First-principles data

Calculations on ordered In0.25Al0.75Sb in #215 (pressure: 1 GPa) with mBJ yield a calculated min. direct gap of 1.404 eV. Calculations on Br1 Cl3 Cs1 Mg1 Rb1 in #107 with HSE06 yield a calculated min. direct gap of 5.836 eV. With HSE06, we obtain for Al4 As2 Bi3 Ga1 in #119 (same cell size and shape as GaAl4As2Sb3) a calculated min. direct gap of 0.971 eV. Calculations on InAlCl6 in C2 (+1% biaxial strain in the (001) plane, other dimensions held) with LDA yield a calculated min. direct gap of 3.631 eV. Calculations on C3 Si2 Ti1 in #156 ([0001] axis strained by -3%, remaining dimensions unchanged) with evGW0@r²SCAN yield a calculated min. direct gap of 1.953 eV. With HSE06, we obtain for As1 Cl3 F1 Rb1 in #1 (-4.5% biaxial (001) strain at constant perpendicular cell length) a calculated min. direct gap of 4.730 eV. With r²SCANh+SOC, we obtain for Ba1 Be1 Ca1 Sb2 in #36 (pressure: 1.5 GPa) a calculated min. direct gap of 0.866 eV. Calculations on Ga2 In1 P3 in #119 ((001) in-plane biaxial strain of +2.4%) with HSE06 yield a calculated min. direct gap of 1.792 eV, an E(ε) − E(0) of 9.575 meV per atom and an average in-plane stress (tensile positive) of 2.930 GPa. With HSE06, we obtain for zincite (ZnO) (+1% [11-20] uniaxial strain) a calculated min. direct gap of 2.497 eV, an E(ε) − E(0) of 0.483 meV per atom and a uniaxial normal stress (compression negative) of 1.301 GPa. As measured, unstrained ZnO (P63mc) has a band gap of 3.34 eV. Calculations on argutite (GeO2) (+1% [001] uniaxial strain) with GW (G0W0 from HSE06) yield a calculated min. direct gap of 4.621 eV. Measurements on unstrained GeO2 (rutile, P42/mnm) find a band gap of 4.68 eV. Calculations on F3 H1 Na4 in #221 with DSH yield a calculated min. direct gap of 9.967 eV. Calculations on Pb3 S2 Se2 Sn1 in #65 with HISS+SOC (remark: doubtful: the gap is so narrow that the bands may be crossed or inverted) yield a calculated min. direct gap of 0.150 eV. With HISS, we obtain for Ag2 Ba1 S3 Se1 Si1 in #1 (remark: doubtful) a calculated min. direct gap of 2.820 eV. With DD-r²SCANH, we obtain for MgIn2Se4 in I-42m a calculated min. direct gap of 2.436 eV. Calculations on Ag2SnPbBr6 in Cm (+2% biaxial strain in the (001) plane, other dimensions held) with HSE06 yield a calculated min. direct gap of 3.745 eV. With PBEsol, we obtain for Cl6 Li2 Rb1 Y1 in #148 ([0001], [1-100] shear strain component = +3.6%) a calculated min. direct gap of 5.319 eV. Calculations on Bi1 Br1 Ca2 in #166 with PBEsol yield a calculated min. direct gap of 0.514 eV. Calculations on Hf1 O3 Pb1 in #46 with PBEsol yield a calculated min. direct gap of 2.359 eV. When Hf1 O3 Pb1 (perovskite, Pbam) is measured, the band gap is 3.4 eV (optical measurement). Calculations on N3 W1 Y1 in #6 with HSE06 yield a calculated min. direct gap of 1.598 eV and a reciprocal of the direction-averaged inverse hole effective mass of 0.451 m₀. With GW (G0W0 from HSE06), we obtain for GeH3Cl in Cmc21 (at 1.5 GPa) a calculated min. direct gap of 7.952 eV. With QSGW, we obtain for β-PbO2 ((100) in-plane biaxial strain of -2.4%) (remark: doubtful: the step to a band edge, which was taken from another method's bands, may not hold here) a calculated min. direct gap of 1.106 eV. Calculations on Hf2TiS5Se in Cm with RS-DDH yield a calculated min. direct gap of 1.097 eV. Calculations on Cd2GeS4 in I-42m with r²SCAN0 yield a calculated min. direct gap of 4.128 eV. Calculations on ordered Mg0.2Zn0.8S in #160 with HSE06 yield a calculated min. direct gap of 3.453 eV and a reciprocal of the direction-averaged inverse hole effective mass of 0.489 m₀.